When Cs$_3$Ag$_3$F$_{13}$ in P$\bar{1}$ is calculated with r²SCAN+rVV10, the enthalpy of formation is -1.85 eV per atom.

When TiCo$_2$Pt in P4/mmm is calculated with r2SCAN, the crystallographic density D$_x$ is 11.61 g/cm3, the E$_{hull}$ (compound itself excluded from the hull) is 5 meV/atom, the E$_{coh}$ per atom is 5.45 eV per atom and the total density of states (TDOS) at E$_F$ is 0.56 per eV per atom.

When perovskite RbPdF$_3$ is calculated with HSE06, the theoretical smallest direct gap is 4.02 eV and the crystallographic density D$_x$ is 5.10 g/cm3. Experiment gives it a density of 5.2 g/cm³ (cubic perovskite, single crystal, X-ray).

When fluorite-type PbO$_2$ is calculated with r2SCAN, the volume per atom is 12.5 Å³/atom. Experimentally, PbO2 (P42/mnm) has a volume of 13.88 Å³/atom (diffraction).

We ran r²SCAN+rVV10 on Ca2Cr2Ge2C in I4/mmm and found that its enthalpy of formation is -0.41 eV per atom.

We ran r²SCAN+rVV10 on RbInSe$_2$ in C2/c and found that its crystallographic density D$_x$ is 4.49 g/cm3, its E$_{hull}$ (compound itself excluded from the hull) is -60 meV/atom and its E$_{coh}$ per atom is 3.34 eV per atom.

We ran HSE06 on RbNa2As in Fm-3m and found that its theoretical smallest direct gap is 1.15 eV.

When hexagonal Ge2Sb2Te5 in P-3m1 is calculated with r²SCAN+rVV10, the crystallographic density D$_x$ is 6.27 g/cm3, the E$_{hull}$ (compound itself excluded from the hull) is 18 meV/atom, the E$_{coh}$ per atom is 2.99 eV per atom and the total density of states (TDOS) at E$_F$ is 0.06 per eV per atom. In the lab, Ge2Sb2Te5 (P-3m1) shows a density of 6.35 g/cm³ (trigonal, single crystal, X-ray density).

We ran rev-vdW-DF2 on Bi$_2$Po$_3$ in R$\bar{3}$m and found that its theoretical band-gap energy is 0.00 eV.

We ran PBE on LaLuNi$_4$B$_4$ in C2 and found that its net magnetic moment μ is 0.00 Bohr magnetons per atom.

When KNiO$_2$ in C2/m is calculated with r²SCAN+U, the net magnetic moment μ is 0.00 Bohr magnetons per atom.

We ran r2SCAN on intermetallic WReNi2Ir2 in P2_1/m and found that its volume per atom is 13.3 Å³/atom.

We ran PBE on NbMoN in P4/nmm and found that its crystallographic density D$_x$ is 8.97 g/cm3, its E$_{hull}$ (compound itself excluded from the hull) is -15 meV/atom, its E$_{coh}$ per atom is 6.96 eV per atom and its total density of states (TDOS) at E$_F$ is 0.29 per eV per atom.

We ran HSE06 on Mo$_4$Te$_5$Se$_3$ in P3m1 and found that its theoretical smallest direct gap is 0.35 eV.

We ran r²SCAN+D3 on CuNCl in P3m1 and found that its crystallographic density D$_x$ is 3.24 g/cm3 and its E$_{hull}$ (compound itself excluded from the hull) is 47 meV/atom.

When MnZrNb$_2$O$_8$ in P2 is calculated with r²SCAN+U, the net magnetic moment μ is 0.00 Bohr magnetons per atom.